Q: What does PBE give for orthorhombic LuSCl (Pmmn, no. 59)?
A: The enthalpy of formation is -2.15 eV per atom.

Task: estimate the r2SCAN+rVV10 result for LiHo(CN2)2 (C2/m).
Answer: shear modulus 21 GPa

Task: estimate the r2SCAN result for monoclinic RbKFe2Se4 (rubidium potassium iron selenide) (C2, no. 5).
Answer: calculated lowest direct bandgap 1.28 eV

Task: estimate the r2SCAN result for tetragonal LiCuTe (lithium copper telluride) (P4/nmm, no. 129).
Answer: calculated energy band gap 1.53 eV

Q: What does r2SCAN give for trigonal LuLi2AsS (P3m1, no. 156)?
A: The calculated energy band gap is 1.61 eV.

Task: estimate the r2SCAN result for orthorhombic TaNiPt intermetallic (Pmma, no. 51).
Answer: cell volume per atom 14.6 Å3/atom

Task: estimate the r2SCAN+rVV10 result for Sr2CoH5 (I4mm).
Answer: magnetic moment per atom 0.00 μ_B/atom

Experiment gives SnSeS (alloy, P-3m1) a band gap of 1.59 eV (nanostructure, diffuse reflectance).
Q: What does r2SCAN give for trigonal SnSeS (P3m1, no. 156)?
A: The calculated energy band gap is 1.26 eV.

Task: estimate the r2SCAN result for cubic Mn2WN4 (manganese tungsten nitride) (Fd-3m, no. 227).
Answer: calculated energy band gap 0.00 eV

Task: estimate the r2SCAN result for tetragonal MgPt5P (magnesium platinum phosphide) (P4/mmm, no. 123).
Answer: ρ_calc 16.09 g/cc, energy above the convex hull of competing phases -76 meV atom⁻¹, cohesive energy (E_coh) 5.43 eV per atom and DOS at the Fermi level 0.39 per eV per atom

Q: What does r2SCAN give for monoclinic Cs5N3Se2 (C2/c, no. 15)?
A: The cell volume per atom is 36.1 Å3/atom.

Task: estimate the r2SCAN result for rhombohedral Y2Mn3Ni intermetallic (R-3m, no. 166).
Answer: highest magnetic moment on any atom 3.69 Bohr magnetons, μ_0M 0.00 T, magnitude of the spin polarisation P at the Fermi energy 0.0 % and energy by which FM order is favored over the best competing order -95 meV per magnetic atom

Task: estimate the r2SCAN+rVV10 result for Hf2ON2 (I-42d).
Answer: magnetic moment per atom 0.00 μ_B/atom

Task: estimate the r2SCAN+rVV10 result for tetragonal TiCs2I4Cl2 (I4/mmm, no. 139).
Answer: cell volume per atom 38.1 Å3/atom

Q: What does r2SCAN give for orthorhombic PbBi2TiO6 (lead bismuth titanium oxide) (Cmc2_1, no. 36)?
A: The ρ_calc is 7.89 g/cc, the energy above the convex hull of competing phases is 66 meV atom⁻¹ and the cohesive energy (E_coh) is 4.76 eV per atom.

Task: estimate the r2SCAN result for cubic Sr2CoTiO6 (strontium cobalt titanium oxide) (Fm-3m, no. 225).
Answer: cell volume per atom 11.2 Å3/atom

Task: estimate the r2SCAN result for trigonal EuGeSbO6 (P312, no. 149) (remark: the magnetic order is undecided).
Answer: highest magnetic moment on any atom 5.97 Bohr magnetons, μ_0M 0.62 T and energy by which FM order is favored over the best competing order 1 meV per magnetic atom

Q: What does r2SCAN+rVV10 give for rhombohedral K3N2F9 (R32, no. 155)?
A: The enthalpy of formation is -1.48 eV per atom.

Q: What does PBE0 give for tetragonal SrLa2Ga2O7 (strontium lanthanum gallium oxide) (I4/mmm, no. 139)?
A: The calculated lowest direct bandgap is 3.54 eV, the ρ_calc is 6.31 g/cc and the energy above the convex hull of competing phases is 111 meV atom⁻¹.

Q: What does r2SCAN+rVV10 give for orthorhombic BaZnCl4 (barium zinc chloride) (Pnna, no. 52)?
A: The magnetic moment per atom is 0.00 μ_B/atom.

Q: What does r2SCAN+rVV10 give for hexagonal Be3TiN3 (beryllium titanium nitride) (P6_3/mmc, no. 194)?
A: The cell volume per atom is 7.5 Å3/atom.

Task: estimate the r2SCAN result for monoclinic NaBPO4F (Cc, no. 9).
Answer: cell volume per atom 11.9 Å3/atom

Task: estimate the PBE result for tetragonal Cs4Rb2Se3 (cesium rubidium selenide) (P4_2/mnm, no. 136).
Answer: enthalpy of formation -0.99 eV per atom

Task: estimate the r2SCAN+D3 result for MgF2·3H2O (C2/m).
Answer: calculated energy band gap 6.16 eV